{"compound": "CsHgBr₃", "space_group": "P6₃/mmc", "method": "DFT-PBEsol", "V/N [Å^3/atom]": 34.5, "measured": "CsHgBr3 (P32): volume = 37.04 Å³/atom (296 K, diffraction)"}
{"compound": "Mg₂CdZnO₄", "space_group": "P4/mmm", "system": "-2% biaxial strain in the (110) plane", "method": "DFT-PBEsol", "remark": "without LO-TO splitting", "highest phonon wavenumber at q = 0 (without LO–TO splitting) [cm-1]": 619}